Simulation summary

[GGA-PBE] K2NaGaP2 (potassium sodium gallium phosphide) (Ibam, no. 72), ε_[010] = +3%, uniaxial: volume = 26 Å³/atom [lab value: unstrained K2NaGaP2 (Ibam): volume = 25.56 Å³/atom (diffraction)]
[DFT-LDA] cupric oxide (P6_3/mmc, no. 194), +2% (0001) biaxial strain (remark: doubtful: it relaxed to a cell whose proportions differ from the given one's by over 8%): volume = 11 Å³/atom [lab value: unstrained CuO (C2/c): volume = 10.11 Å³/atom (diffraction)]
[GGA-PBE] Tl-2201 (Cmce, no. 64), -0.8% (001) biaxial strain: volume = 17 Å³/atom [lab value: unstrained Tl2Ba2CuO6 (Cmce): volume = 15.87 Å³/atom (diffraction)]
[GGA-PBE] spinel ZnNi2O4, +3.6% (111) biaxial strain: volume = 11 Å³/atom
[rigid-ion Morse (force field)] TiGeSiO6 (P2), -3% uniaxial strain along [010]: volume = 17 Å³/atom
[PET-OMAD-S (machine-learned potential)] CuGaPCl (I2_12_12_1, no. 24), -1% (001) biaxial strain: volume = 20 Å³/atom
[GGA-PBE] Sb (Pm-3m): volume = 30 Å³/atom [lab value: volume = 31.55 Å³/atom (diffraction)]
[GGA-PBEsol] TiCr3Se6 (titanium chromium selenide) (R3, no. 146): volume = 19 Å³/atom
[GGA-PBEsol] silicon disulfide (P6_222, no. 180): volume = 26 Å³/atom [lab value: SiS2 (I-42d): volume = 21.34 Å³/atom (diffraction)]
[PET-OMat-S (machine-learned potential)] ordered CdTe0.5Se0.5 (P-4m2, no. 115), -3.6% (110) biaxial strain: volume = 32 Å³/atom
[DFT-LDA] Pb3SnSe4 (Cmmm): volume = 27 Å³/atom
[GGA-PBEsol] LiNbNCl (P-6m2), at 9 GPa: volume = 12 Å³/atom
[MACE-MPA-0 (machine-learned potential)] SrPbF4 (strontium lead fluoride) (R-3m, no. 166), +1% (0001) biaxial strain: volume = 18 Å³/atom
[GGA-PBEsol] K2Ag2SeTe (P4mm), +2% biaxial strain in the (001) plane: volume = 28 Å³/atom
[PET-MAD-S 1.6 (machine-learned potential)] titanium carbide (P6_3mc, no. 186): volume = 12 Å³/atom [lab value: TiC (Fm-3m): volume = 10.13 Å³/atom (diffraction)]
[PET-OMAD-S (machine-learned potential)] α-zirconium monosilicide, +0.75% (010) biaxial strain: volume = 17 Å³/atom [lab value: unstrained ZrSi (Pnma): volume = 17.41 Å³/atom (diffraction)]
[PET-OMat-S (machine-learned potential)] calcite-type scandium borate (R-3c, no. 167), P = 1.5 GPa: volume = 10 Å³/atom [lab value: ScBO3 (R-3c) at ambient pressure: volume = 9.93 Å³/atom (diffraction)]
[MEAM (force field)] titanium aluminide (P4/nmm, no. 129), ε_[100] = -1%, uniaxial: volume = 17 Å³/atom
[GGA-PBEsol] CaIn2SiGe (I4mm, no. 107): volume = 24 Å³/atom
[GGA-PBE] GaAlNAs (P3m1, no. 156), -2% (0001) biaxial strain: volume = 16 Å³/atom
[r2SCAN meta-GGA] AuAg2CuIn12 intermetallic (Pmm2, no. 25), +1.6% (100) biaxial strain: volume = 25 Å³/atom
[GGA-PBE] Zr7Ni6B8 (P6/m): volume = 12 Å³/atom
[GGA-PBE] MnFePtCo intermetallic (Pmmm, no. 47), +1% (100) biaxial strain: volume = 13 Å³/atom
[PBE+D3(BJ)] W2MoS4Se2 (P3m1, no. 156), ε_[0001] = -2%, uniaxial: volume = 18 Å³/atom
[SCAN] L10 iron platinum (P4/mmm, no. 123): volume = 13 Å³/atom [lab value: volume = 13.80 Å³/atom (diffraction)]
[GGA-PBEsol] Si2CGe (R3m, no. 160): volume = 16 Å³/atom
[MACE-MPA-0 (machine-learned potential)] BaMoO3 (barium molybdenum oxide) (Cmcm, no. 63): volume = 15 Å³/atom
[GGA-PBE] ZnB2ZrO6 (R-3): volume = 10 Å³/atom
[MACE-MPA-0 (machine-learned potential)] B20 RuGe: volume = 15 Å³/atom
[GGA-PBEsol] damiaoite (PtIn2), P = 3 GPa: volume = 21 Å³/atom [lab value: PtIn2 (Fm-3m) at ambient pressure: volume = 21.37 Å³/atom (diffraction)]
[Stillinger-Weber (force field)] ordered Hg0.375Zn0.625S (Pm, no. 6), ε_[010] = +1%, uniaxial: volume = 22 Å³/atom
[GGA-PBEsol] Cd4Sb2Se (P-6m2, no. 187): volume = 33 Å³/atom